Compound & Symmetry & System & Method & Remark & Result & experiment \\
\hline
AlB$_3$P$_4$ & No. 215 & - & AM05 & - & mean atomic volume 13.9 Å³/atom & - \\
Zn$_2$MgO$_3$ & No. 8 & - & rigid-ion Morse (force field) & - & energy per atom referenced to the Imm2 atomic arrangement 0.563 meV/atom & - \\
δ′-Ti$_2$N & - & +3% biaxial strain in the (001) plane & optB88-vdW & doubtful: it includes the strain energy of another functional's geometry & energy relative to the unstrained structure 6.326 meV/atom & - \\
fluorite ZrO$_2$ & - & - & DFT (r2SCAN) & - & mean atomic volume 11.0 Å³/atom & volume = 10.99 Å³/atom (diffraction) \\
scheelite-type RuKO$_4$ & - & - & AM05 & doubtful & N(E) within ~0.4 eV of E$_F$ 0.566 states/eV per atom; spin polarisation in the vicinity of the Fermi level 49.87 % & - \\
MoTe2 & - & sheet, -0.8% uniaxial strain in its plane, at right angles to a shortest lattice vector & DFT (PBEsol) & doubtful & electron effective mass m* 0.54 m_e & - \\
Cu2ZnSnSe4 & I-42m & +1.5% biaxial strain in the (100) plane & DFT (PBEsol) & - & c-axis length 11.49 Å; mass per unit volume 5.673 g cm⁻³; mean nearest-neighbour (NN) spacing 2.428 Å; smallest first-neighbour distance of tin 2.599 Å; longest Sn–neighbour distance in the first coordination sphere 2.599 Å; lattice strain Δd/d$_0$ of the (100) planes -1.954 % & unstrained Cu2ZnSnSe4 (stannite, I-42m): a = 5.681, c = 11.34 Å (300 K), density = 5.67 g/cm³ (298 K) \\
Nb$_2$TiS$_4$Se$_2$ & No. 164 & - & HSEsol & - & calculated energy gap 0.00 eV & - \\
vacancy-ordered double perovskite Rb2ZrCl6 & Fm-3m & - & DFT (PBEsol) & - & E$_f$ -2.02 eV per atom & - \\
AlGa$_2$PAs$_2$ & No. 8 & -2% biaxial strain in the (001) plane & DFT (PBEsol) & - & mean atomic volume 21.3 Å³/atom & - \\
WMo6 & Fmmm & - & WC & - & N(E) within ~0.2 eV of E$_F$ 0.567 states/eV per atom & - \\
SnAgAu$_2$ & No. 187 & +1% biaxial strain in the (0001) plane & DFT-LDA & - & lattice strain Δd/d$_0$ of the (0001) planes -1.689 % & - \\
GaIn$_6$N$_2$As$_5$ & No. 160 & - & DFT (PBEsol) & - & E$_f$ 0.01 eV per atom & - \\
FeI$_2$ & - & isolated sheet & DFT (PBEsol) & - & N(E) within ~0.2 eV of E$_F$ 1.009 states/eV per atom; spin polarisation in the vicinity of the Fermi level -98.06 %; mean in-plane stiffness (2D Young's modulus) 36.90 N/m; largest local spin magnetic moment μ$_{spin}$ 3.279 μB & - \\
MoHfLiNaO$_6$ & No. 146 & - & DFT (PBE) & - & calculated minimum direct band gap 2.348 eV & - \\
RuIr3O8 & R-3 & - & DFT (PBE) & doubtful & N(E) within ~0.4 eV of E$_F$ 0.607 states/eV per atom & - \\
TaTiSiGe & No. 47 & +2% biaxial strain in the (001) plane & rev-vdW-DF2 & - & calculated energy gap 0.00 eV & - \\
Au$_3$Ba$_2$ScO$_7$ & No. 47 & at 8 GPa & DFT (PBE) & - & N(E) within ~0.4 eV of E$_F$ 0.141 states/eV per atom & - \\
ordered Sn$_{0.25}$Si$_{1.25}$Ge$_{0.5}$C & No. 156 & +1.5% biaxial strain in the (10-10) plane & GFN1-xTB (tight binding) & - & N(E) within ~0.4 eV of E$_F$ 0.109 states/eV per atom; energy relative to the unstrained structure 5.543 meV/atom; mean biaxial stress (tension positive) 3.684 GPa & - \\
high quartz (SiO$_2$) & - & +1% uniaxial strain along [0001] & non-SCC DFTB (tight binding) & - & energy relative to the unstrained structure 0.399 meV/atom; uniaxial stress (+ tensile, − compressive) 0.995 GPa & - \\
rutile GeO2 & P42/mnm & at 9 GPa & vdW-DF-cx & - & calculated minimum direct band gap 1.306 eV & GeO2 (rutile, P42/mnm) at ambient pressure: band gap = 4.6 eV \\
K5LiS6 & Amm2 & - & SevenNet-0+D3(BJ) (machine-learned potential) & doubtful: it relaxed to a cell whose proportions differ from the given one's by over 8%; without LO-TO splitting & top zone-centre optical mode 483 cm-1 & - \\
ordered In$_{0.5}$Ga$_{0.5}$S & No. 31 & - & PET-OMAD-S (machine-learned potential) & - & Voigt–Reuss–Hill shear modulus 22.44 GPa; VRH Young's modulus 54.55 GPa; ν$_H$ 0.215; v$_L$ (polycrystal) 3.586 km/s; v$_t$ (polycrystal) 2.160 km/s; Θ$_D$ (elastic) 255.9 K & - \\
Ta$_2$CSi & No. 166 & - & r²SCAN+rVV10 & - & N(E) within ~0.2 eV of E$_F$ 0.640 states/eV per atom; average Fermi velocity 5.280 10⁵ m/s & - \\
Bi$_2$Zn$_3$S$_2$Cl$_8$ & No. 12 & -0.5% biaxial strain in the (001) plane & optB88-vdW & - & calculated energy gap 2.54 eV & - \\
SnTi$_2$WS$_8$ & No. 12 & +2% uniaxial strain along [001] & DFT (PBE) & - & longest Ti–neighbour distance in the first coordination sphere 2.453 Å; ⟨ε$_⊥$⟩ -0.384 % & - \\
Bi$_3$Ba$_5$ & No. 193 & - & DFT (PBEsol) & - & calculated energy gap 0.00 eV & - \\
Rb$_4$AsF & No. 166 & - & SevenNet-0 (machine-learned potential) & without LO-TO splitting & top zone-centre optical mode 286 cm-1 & - \\
MoW$_2$ & No. 164 & +0.75% biaxial strain in the (0001) plane & DFT (PBEsol) & - & mean atomic volume 15.7 Å³/atom & - \\
ordered In$_{0.25}$Sc$_{0.5}$Al$_{0.25}$N & No. 10 & - & PET-OMAD-S (machine-learned potential) & - & Voigt–Reuss–Hill shear modulus 120.9 GPa; VRH Young's modulus 303.5 GPa; ν$_H$ 0.255; v$_L$ (polycrystal) 8.172 km/s; v$_t$ (polycrystal) 4.685 km/s; Θ$_D$ (elastic) 700.1 K & - \\
AlCuPt$_2$ & No. 123 & - & DFT (PBE) & - & product of resistivity and electron mean free path in the ab plane 25.88 10⁻¹⁶ Ω m²; c-axis resistivity–mean free path product 16.46 10⁻¹⁶ Ω m² & - \\
ordered In$_{0.5}$Ga$_{0.5}$N & No. 156 & -3% biaxial strain in the (11-20) plane & PET-OMAD-S (machine-learned potential) & - & energy relative to the unstrained structure 20.70 meV/atom; mean biaxial stress (tension positive) -8.089 GPa & - \\